T-CuLa2O4 in I4/mmm, ε_[001] = -1%, uniaxial by r2SCAN meta-GGA => cell parameter a 3.794 Å, lattice parameter c 13.04 Å, ρ 7.173 g/cm³, mean nearest-neighbor separation 2.131 Å, minimum distance from La to its nearest neighbors 2.306 Å, distance from lanthanum to the furthest atom in its first coordination sphere 2.306 Å; vs measured: unstrained CuLa2O4 (Cmce): density 7.03 g/cm³ (single crystal, annealed in N2); unstrained CuLa2O4 (K2NiF4 type, I4/mmm): a = 3.79, c = 13.19 Å (oxygen excess delta, non-superconducting)
ZrPCl in P3m1, (0001) biaxial strain, ε = +0.8% by PBE+D3(BJ) => E(ε) − E(0) 1.010 meV per atom, avg. in-plane stress (+ = tension) 0.960 GPa
PbSi2CGe2 in Cm by r2SCAN meta-GGA => ρ 5.953 g/cm³, mean nearest-neighbor separation 2.200 Å, cell parameter a 13.15 Å, unit-cell parameter b 3.134 Å, lattice parameter c 6.036 Å, angle β between the conventional lattice vectors a and c 109.5 deg
Pt3FeSi4 in R3 by SevenNet-l3i5 (machine-learned potential) (remark: without LO-TO splitting) => highest-frequency Γ mode without LO–TO splitting 344 1/cm
4H-SiC in P63mc, at 10 GPa by MACE-MPA-0 (machine-learned potential) => V/N 10.1 Å3/atom; vs measured: SiC (R3m) at ambient pressure: volume 10.33 Å³/atom (diffraction)
CsCl-type AgLi by r²SCAN+rVV10 (remark: doubtful) => average Fermi velocity 9.404 10⁵ m/s
CrCo2Si in Fm-3m by AM05 => magnetic moment 1.00 μB per atom
Sb4Ga4P5As3 in Cm by PET-OMat-S (machine-learned potential) => V/N 25.2 Å3/atom
ZnCdMg2Se4 in Pm, +2% strain along the [100] axis, no transverse cell relaxation by GGA-PBE => lowest zone-centre optic mode frequency (negative when imaginary) 43.89 1/cm
Ga3InTe4 in P3m1 by r²SCAN+D4 => theoretical smallest direct gap 0.886 eV
Tl4AsF in R-3m, +3% strain along the [11-20] axis, no transverse cell relaxation by GGA-PBE (remark: doubtful) => DOS within ~0.2 eV of EF 0.387 states/eV per atom
Ga2TeSe in R3m, (0001) biaxial strain, ε = -1.5% by PBEsol+D3 => E(ε) − E(0) 3.774 meV per atom, avg. in-plane stress (+ = tension) -1.486 GPa
HfSe2 in P21/c by SevenNet-0 (machine-learned potential) => G_Hill 26.28 GPa, polycrystalline Young's modulus (Hill) 68.51 GPa
CaCl2 in Fm-3m, +2% biaxial strain in the (001) plane by GGA-PBEsol => lowest zone-centre optic mode frequency (negative when imaginary) 142.6 1/cm, direction-averaged optical dielectric constant 3.173, polarization-averaged long-wavelength refractive index 1.781, Δn (ne − no) -0.003; vs measured: unstrained CaCl2 (phase not stated): refractive index 1.52 (orthorhombic)
hexagonal-diamond Ge by PBE0 (remark: doubtful: the step to a band edge, which was taken from another method's bands, may not hold here) => theoretical bandgap energy 0.00 eV
SiGa in Pm-3m by PET-OMAD-S (machine-learned potential) => formation energy 0.31 eV per atom
HfNi2Si2 in I4/mmm, +2.4% biaxial strain in the (001) plane by GGA-PBE => (001) out-of-plane strain -2.491 %
CrMnB8 in C2/m by r2SCAN meta-GGA (remark: doubtful: it includes the strain energy of another functional's geometry) => formation energy -0.23 eV per atom
SnMgO2 in Imma, ε_[010] = +1%, uniaxial by PBE+D3(BJ) => cell parameter a 5.533 Å, unit-cell parameter b 5.633 Å, lattice parameter c 8.453 Å, ρ 4.412 g/cm³, mean nearest-neighbor separation 2.064 Å, minimum distance from O to its nearest neighbors 2.010 Å
TlBiSeTe in R3m, -2% biaxial strain in the (0001) plane by GGA-PBEsol => E(ε) − E(0) 4.817 meV per atom, avg. in-plane stress (+ = tension) -1.240 GPa
Ga2InP3 in R3, under 3 GPa by revPBE => V/N 22.5 Å3/atom
Li7Mg in P-6m2, +2.4% biaxial strain in the (0001) plane, other dimensions held by GGA-PBEsol (remark: doubtful: the k-mesh, or the interpolation on it, may be too coarse) => E(ε) − E(0) 3.077 meV per atom, avg. in-plane stress (+ = tension) 0.880 GPa
Cu3Se2 in Cmm2 by vdW-DF-C09 => DOS within ~0.2 eV of EF 0.839 states/eV per atom
brannerite-type ZnV2O6 in C2/m, at 2 GPa by HSE06 hybrid DFT => theoretical bandgap energy 3.50 eV; vs measured: ZnV2O6 (C2/m) at ambient pressure: band gap 2.09 eV (powder, diffuse reflectance)
AlGaIn2O6 in R3, under 2.5 GPa by MACE-MPA-0+D3(BJ) (machine-learned potential) => V/N 10.6 Å3/atom
SnMg2GeO6 in R3, +1.6% strain along the [1-100] axis, no transverse cell relaxation by GGA-PBEsol => CBM effective mass 0.30 m_0
Bi2Ga2Cd in Cmmm by r2SCAN meta-GGA => ρ 8.309 g/cm³, mean nearest-neighbor separation 2.866 Å, cell parameter a 3.380 Å, unit-cell parameter b 25.33 Å, lattice parameter c 3.128 Å, ⟨dNN⟩ (Ga site, 8-fold coordination) 3.068 Å
VNa5O4 in Pmmn by PBE+U => magnetic moment 0.20 μB per atom
CoGe in Pm-3m, at the lattice parameters of RuGe by GGA-PBE => compression modulus 89 GPa
GaCuO2 in P3m1 by DFT-LDA => lowest zone-centre optic mode frequency (negative when imaginary) 43.86 1/cm
defect chalcopyrite Ga2HgSe4, (001) biaxial strain, ε = +1% by PET-MAD-S 1.6 (machine-learned potential) => V/N 26.4 Å3/atom
Ta3LaSr3O12 in R3m by PW91 => theoretical bandgap energy 3.34 eV